HfTiO4 in C2/m was studied in GGA-PBEsol, where its separation of the closest pair of atoms equals 1.927 angstrom. The point defect V_{Se}^0 (site 3 of 3) in a sheet of SnPt2S3Se3 (27-atom cell) was studied in GGA-PBEsol, where its E_vac − E_CBM equals 4.91 eV. Within PBE+D4, the point defect V_{As}^0 in SC16 gallium monoarsenide (32-atom cell, Ga-rich) (remark: doubtful: it includes the strain energy of another functional's geometry) is found to have an E_f of 1.91 eV. Within DFT-LDA, Hf substituting for Y in YNi5 in P6/mmm (1 in 6) is found to have a N(E) within ~0.4 eV of E_F of 1.217 states/eV per atom, a near-E_F spin polarization of -7.84 % and a largest atomic spin magnetic moment of 0.113 μB. The (0001) surface of Mn3Ir in P63/mmc (7.9 Å film) was studied in DFT-LDA (remark: doubtful), where its ⟨d_NN⟩ equals 2.331 angstrom, its height difference between the highest and lowest nuclei in the film equals 5.931 angstrom and its separation of the closest pair of atoms equals 2.287 angstrom. Within BLYP, tetragonal TlGaTe2 (thallium gallium ditelluride) in I4/mcm, no. 140 is found to have a formation energy from the elements of -0.44 eV atom⁻¹. An ultrathin sheet of orthorhombic GaTeCl in Pnnm, no. 58 (1 layer) was studied in PBE+D3(BJ), where its valence band maximum below the vacuum level equals 6.55 eV. Within GGA-PBEsol, the point defect P_{Si} (site 7 of 11) in trigonal SnSi11 in P3m1, no. 156 (1 in 44) (remark: doubtful) is found to have a cell spin magnetic moment of 0.475 μB and a largest atomic spin magnetic moment of 0.057 μB. Al substituting for Ir in Na2IrO3 in C2/m (25% Al) was studied in GGA-PBEsol, where its largest atomic spin magnetic moment equals 0.692 μB. Mn2CoNiP2 in P21/m was studied in revPBE, where its N(E) within ~0.4 eV of E_F equals 0.536 states/eV per atom, its near-E_F spin polarization equals -43.67 % and its largest atomic spin magnetic moment equals 2.488 μB. Within GGA-PBEsol, monoclinic BaMoAsPO8 in Cm, no. 8 is found to have an average distance from P to its 4 nearest neighbors of 1.550 angstrom and an average distance from As to its 4 nearest neighbors of 1.715 angstrom. A slab model of the (110) surface of LiIrGa2 (about 8 Å thick, with Cd for the outermost Li) was studied in RPBE, where its N(E) within ~0.2 eV of E_F equals 0.424 states/eV per atom. hexagonal ordered W0.5Mo0.5Se2 in P-6m2, no. 187 was studied in PBE0, where its calculated largest energy gap near the Fermi level equals 1.988 eV and its calculated gap between the highest occupied and lowest unoccupied levels equals 1.988 eV. Experimentally, W0.5Mo0.5Se2 (monolayer, P63/mmc) has an optical gap of 1.57 eV (monolayer, 300 K, photoluminescence). Within HSE, the (11-20) facet of trigonal Pb3S2Se in P-3m1, no. 164 (8.4 Å film) is found to have a calculated min. direct gap of 1.888 eV. The (11-20) surface of InGaPSb in R3m (6.4 Å film) was studied in PBE+D3, where its E_surf equals 0.68 J m-2. Within GGA-PBEsol, the point defect Sn_{As} (next to 6 Sc) in cubic ThSc3As4 in Pm-3m, no. 221 (6.25% Sn) is found to have a N(E) within ~0.4 eV of E_F of 0.302 states/eV per atom.